DFT results

compound & space group & system & functional & volume [Å³/atom] & experimental value \\
\hline
silver copper antimonide (AgCuSb) & No. 216 & - & DFT (LDA) & 18.3 & - \\
gallium sulfide (GaS) & No. 166 & - & DFT (LDA) & 20.8 & GaS (P63/mmc): volume 21.57 Å³/atom (diffraction) \\
In6P2AsSb3 & No. 156 & - & AM05 & 30.6 & - \\
ordered Sn0.375Si0.625 & No. 160 & P = 4 GPa & DFT-HSE06 & 24.0 & - \\
damiaoite (PtIn2) & - & (111) plane strained biaxially by +1.2% & LAK & 23.5 & unstrained PtIn2 (Fm-3m): volume 21.48 Å³/atom (diffraction) \\
KAlTe2 & I4/mcm & - & SG4 & 30.9 & - \\
Ti-Mo-Au compound Ti2MoAu & No. 123 & - & DFT-r2SCAN & 16.2 & - \\
zinc-blende SiC & - & (111) plane strained biaxially by +4.5% & DFT-r2SCAN & 11.2 & unstrained SiC (F-43m): volume 10.35 Å³/atom (diffraction) \\
ordered Cd0.5Mg0.5S0.5Te0.5 & No. 25 & (100) plane strained biaxially by -2.25% & DFT-r2SCAN & 28.2 & - \\
ordered MgS0.6Se0.2Te0.2 & No. 44 & - & DFT-r2SCAN & 25.3 & - \\
KIrS2 & P3m1 & - & DFT-HSE06 & 21.7 & - \\
Ti-Ru-Ir-In compound TiRuIrIn & No. 216 & - & mBEEF & 15.2 & - \\
magnesium zinc cadmium oxide (MgZn5CdO7) & No. 8 & - & DFT-r2SCAN & 12.3 & - \\
LiCaRuGa3 & R3m & -1.5% biaxial strain in the (0001) plane & PET-OMAD-S (machine-learned potential) & 16.8 & - \\
Ba2BiTaO6 & C2/m & - & DFT-r2SCAN & 15.8 & - \\
CdZnSi2SbP3 & P1 & at 6 GPa & DFT-HSE06 & 20.6 & - \\